Computed values

Fe2Rh3Al (P-3m1), (11-20) surface; r²SCAN; work function φ 4.79 eV
SnGe9Si6 (F-43m); r²SCAN; cell volume per atom 22.3 A^3/atom
GaAl3Ge4As4O24 (Pmm2); r2SCAN+rVV10; G-modulus 153 GPa; E-modulus 381 GPa
MnCo3Si4 (R3); r²SCAN; bulk modulus B_0 229 GPa
MgTe (P6_3/mmc, No. 194); r2SCAN+rVV10; crystallographic density D_x 4.85 g/cm³; E_coh per atom 3.14 eV per atom [measured: MgTe (phase not stated): density 3.86 g/cm³ (hexagonal), cohesive energy 2.86 eV per atom (heats of formation)]
YV6S8 (P2/m); r²SCAN; cell volume per atom 17.6 A^3/atom
HfTi3Ge4Sb4 (Pmma); r²SCAN; cell volume per atom 19.3 A^3/atom
Ca3V2O8 (I4122), (112) surface; r²SCAN; E_vac − E_VBM 5.82 eV
Ca(BF4)2 (I-4m2); HSE; computed smallest direct gap 11.02 eV
Zn2Ga2S5(11-1) surface (P1, No. 1); r²SCAN; surface energy 0.56 J/m²
Hf6W3Mo2Re6Zn (R-3m); r²SCAN; net magnetization 0.00 μB per atom
Ti8C2N5 (Immm, No. 71); GGA-PBEsol; bulk modulus B_0 261 GPa
Ca23HgSb8(BO3)8 (P1), (1-11) surface; r²SCAN (remark: may be polar); surface energy 0.87 J/m²
NaInP2S6 (R3, No. 146); derived from HSE06, and from the study of doping limits (r2SCAN+rVV10, against HSE06's band edges); separation of the n-type and p-type Fermi-level pinning energies 1.30 eV
Sb7Te (P3m1, No. 156); LDA; G-modulus 18 GPa; E-modulus 45 GPa
CaZr2O2 (R-3m), (01-15) surface; r²SCAN; surface energy 1.33 J/m²
rutile GeO2 (P42/mnm), start: r²SCAN; GW (G0W0 from r2SCAN); computed bandgap energy 4.40 eV [measured: band gap 4.6 eV (rutile)]
Pd6Ge2Bi(11-22) surface (P-62c, No. 190); RPBE; RPBE ΔE_ads(*H) -0.28 eV
Fe3GaTe2 (P6_3/mmc, No. 194); r²SCAN; G-modulus 17 GPa; E-modulus 44 GPa
LiPr2Ni2 (P4/mbm); r²SCAN; G-modulus 18 GPa; E-modulus 50 GPa
Ca9Sb2Te6 (R-3); r2SCAN+rVV10; crystallographic density D_x 3.90 g/cm³; E_coh per atom 4.02 eV per atom
Zr2Fe3Ni(10-14) surface (R-3m, No. 166); r²SCAN; surface energy 2.46 J/m²
Pb2TeO5 (C2/c, No. 15); r2SCAN+rVV10; cell volume per atom 14.6 A^3/atom [measured: volume 14.66 Å³/atom (diffraction)]
MgCu2Si2 (I4/mmm), (213) surface; GGA-PBEsol; surface energy 1.22 J/m²